{"formula": "BaSrCuO2Br", "sg": "R3m", "case": "(11-20) surface, 8.2 Å film", "xc": "PBEsol+D3(BJ)", "VBM depth below vacuum [eV]": 3.04}
{"formula": "ZnCdS2(11-20) slab", "sg": "R3m, #160", "case": "3.9 Å thick film", "xc": "DFT (LDA)", "VBM depth below vacuum [eV]": 6.27}
{"formula": "IGZO (InGaZnO4)", "sg": "R3m, #160", "case": "(11-20)-oriented surface, 8.3 Å thick film", "xc": "DFT-PBE", "VBM depth below vacuum [eV]": 6.04}
{"formula": "ZnPbSe2", "sg": "R3m, #160", "case": "ultrathin sheet, 1-layer", "xc": "DFT (LDA)", "VBM depth below vacuum [eV]": 6.08}
{"formula": "RbCsI2", "case": "(11-20) thin film, approx. thickness: 11 Å, orientation: {110} (parent cubic basis), substitution: Na for outermost Rb", "xc": "DFT (LDA)", "VBM depth below vacuum [eV]": 5.59}
{"formula": "matlockite-type SrFBr(100) slab", "case": "10.4 Å thick film", "xc": "DFT (r2SCAN)", "VBM depth below vacuum [eV]": 6.06}
{"formula": "SnS2", "sg": "Fd-3m", "case": "(001) surface, 5.2 Å film", "xc": "HSE06@PBE", "VBM depth below vacuum [eV]": 6.60, "expt.": "SnS2 (2H polytype, hexagonal layered, P-3m1): ionisation energy = 6.44 eV (single crystal, (001) face, 300 K, XPS valence band and secondary electron cut-off)"}
{"formula": "bulk Janus 3R-MoSSe", "case": "ultrathin sheet, 1-layer", "xc": "PBE+D3(BJ)", "remark": "doubtful", "VBM depth below vacuum [eV]": 5.97}
{"formula": "tantalum pentoxide (Ta2O5)", "sg": "Cmmm, #65", "case": "(010)-oriented surface, 13.0 Å thick film", "xc": "DFT-PBEsol", "VBM depth below vacuum [eV]": 5.64}
{"formula": "GaInSe2", "sg": "P-3m1, #164", "case": "ultrathin sheet, 1-layer", "xc": "DFT (LDA)", "remark": "doubtful", "VBM depth below vacuum [eV]": 5.84}
{"formula": "ZnSnO3", "case": "(001) film, about 12 Å thick", "xc": "DFT (r2SCAN)", "VBM depth below vacuum [eV]": 8.13}
{"formula": "LaGaO3", "case": "(100) film, about 8 Å thick", "xc": "DFT-PBEsol", "VBM depth below vacuum [eV]": 6.03}
{"formula": "CaSrH4(010) slab", "sg": "Pmc2_1, #26", "case": "13.9 Å thick film", "xc": "DFT (LDA)", "VBM depth below vacuum [eV]": 4.05}
{"formula": "boron nitride (BN)", "sg": "Fmm2, #42", "case": "ultrathin sheet, 2 monolayers", "xc": "DFT (LDA)", "VBM depth below vacuum [eV]": 6.04}
{"formula": "monoclinic sodium hydroxide(010) slab", "sg": "P2_1/m, #11", "case": "8.4 Å thick film", "xc": "DFT (r2SCAN)", "VBM depth below vacuum [eV]": 4.44}
{"formula": "3R-gallium selenide", "case": "ultrathin sheet, 4 monolayers", "xc": "DFT-PBE", "remark": "doubtful", "VBM depth below vacuum [eV]": 5.28, "expt.": "GaSe (phase not stated): ionisation energy = 5.4 eV"}